Computed values

| crystal | symmetry | system | functional | volume [Å³/atom] | experimental value |
|---|---|---|---|---|---|
| CaCdAsBr | Pmm2, #25 | under 1 GPa | r²SCAN | 33.1 | - |
| LiBGeO4 | I-4 | - | SevenNet-0 (machine-learned potential) | 10.4 | volume 9.99 Å³/atom (diffraction) |
| Hf2TiNb2N5 | Immm | +1.5% biaxial strain in the (010) plane | MACE-MPA-0 (machine-learned potential) | 11.3 | - |
| Sn<sub>2</sub>Se<sub>3</sub>Te | P-3m1, #164 | - | r2SCAN+D3(BJ) | 27.8 | - |
| 8H-ZnS | - | - | LDA | 19.0 | volume 19.71 Å³/atom (8-layer polytype, diffraction) |
| Na<sub>2</sub>Zn<sub>2</sub>CTe | Pmm2, #25 | - | PET-OMat-S (machine-learned potential) | 21.8 | - |
| CsCl-type CsBr | Pm-3m | - | PET-MAD-S 1.6 (machine-learned potential) | 40.4 | - |
| orthorhombic TiNiSi | - | under biaxial strain of +3% in the (001) plane | AM05 | 13.3 | unstrained TiNiSi (Pnma): volume 13.19 Å³/atom (diffraction) |
| CaCdAsCl | Pmm2 | at 1 GPa | LDA | 22.9 | - |
| orthorhombic Ag<sub>2</sub>SO<sub>4</sub> | Fddd, #70 | - | r²SCAN | 13.7 | volume 13.40 Å³/atom (diffraction) |
| HfZrN2 | Pmmn | - | PBEsol | 11.6 | - |
| Sn<sub>4</sub>ZnSe<sub>5</sub> | I4/mmm, #139 | under 3 GPa | PET-OMAD-S (machine-learned potential) | 23.6 | - |
| SrAl<sub>2</sub>ZrO<sub>6</sub> | R32, #155 | - | PBEsol | 10.1 | - |
| CuTaO3 | R-3c | - | PBE | 11.3 | - |
| GeSiN<sub>2</sub>O | P2<sub>1</sub>, #4 | under biaxial strain of -0.75% in the (010) plane | PBEsol | 12.7 | - |
| Au<sub>2</sub>Cu | P-3m1, #164 | under biaxial strain of +0.75% in the (0001) plane | SevenNet-l3i5 (machine-learned potential) | 16.4 | - |
| Cs<sub>2</sub>TlInF<sub>6</sub> | Fm-3m, #225 | - | r²SCAN | 21.1 | - |
| sellaite (MgF<sub>2</sub>) | - | - | PBE+D3(BJ) | 11.1 | volume 10.88 Å³/atom (diffraction) |
| VF<sub>2</sub> | P4<sub>2</sub>/mnm, #136 | - | PW91 | 12.7 | volume 12.44 Å³/atom (diffraction) |
| CaLa2Zr | P-3m1 | - | PBEsol | 32.0 | - |
| FeCoTe₂ (iron cobalt telluride) | Imm2, no. 44 | (001) biaxial strain, ε = +2.4% | PET-OMat-S (machine-learned potential) | 18.9 | - |
| InGaSe2 | P-6m2 | - | PET-OMAD-S+D3(BJ) (machine-learned potential) | 25.2 | - |
| Al<sub>2</sub>Se<sub>2</sub>Te | R-3m, #166 | - | vdW-DF | 26.0 | - |
| CdZn5O6 | P3m1 | - | r²SCAN | 12.5 | - |
| Mn<sub>3</sub>ZnC | Pm-3m, #221 | non-spin-polarized | PBEsol | 10.4 | - |
| YScV<sub>2</sub>Si<sub>4</sub>S<sub>4</sub> | I4mm, #107 | under biaxial strain of +2.4% in the (001) plane | PET-MAD-S 1.6 (machine-learned potential) | 16.6 | - |
| PdCuSn<sub>8</sub> | C222, #21 | - | PBEsol | 23.4 | - |
| ZrGeSiO<sub>6</sub> | P2, #3 | - | PBE | 18.6 | - |
| TaNb<sub>3</sub>P<sub>4</sub> | C2, #5 | - | MACE-MPA-0 (machine-learned potential) | 15.5 | - |
| Co<sub>4</sub>HfTiSi<sub>4</sub> | Cmmm, #65 | - | PET-OMat-S (machine-learned potential) | 13.1 | - |
| In2BAs3 | P3m1 | -0.5% uniaxial strain along [0001] | PBEsol | 23.1 | - |
| hexagonal diamond Si | P6<sub>3</sub>/mmc, #194 | under biaxial strain of +4.5% in the (0001) plane | MACE-MPA-0 (machine-learned potential) | 22.2 | unstrained Si (Fd-3m): volume 20.02 Å³/atom (300 K, diffraction) |